When monoclinic iron(III) arsenate is calculated with AM05 (remark: not the ground state), the largest spin moment on one atom is 3.948 μB. Measurements on it find an ordered moment of 4.01 μB (for Fe, 4.2 K, time-of-flight neutron powder diffraction). We ran HSE06 on NpAsTe (space group P4/nmm, tetragonal) and found that its largest spin moment on one atom is 3.435 μB. When TiIrCoSi (space group F-43m, cubic) is calculated with PBEsol+SOC (remark: not the ground state), the largest spin moment on one atom is 1.448 μB and the largest orbital moment on one atom, in size is 0.018 μB. When a neutral native Al interstitial in YGa6AlN8 (space group P-42m, tetragonal) (32-atom simulation cell) is calculated with GGA-PBEsol, the largest spin moment on one atom is 0.160 μB.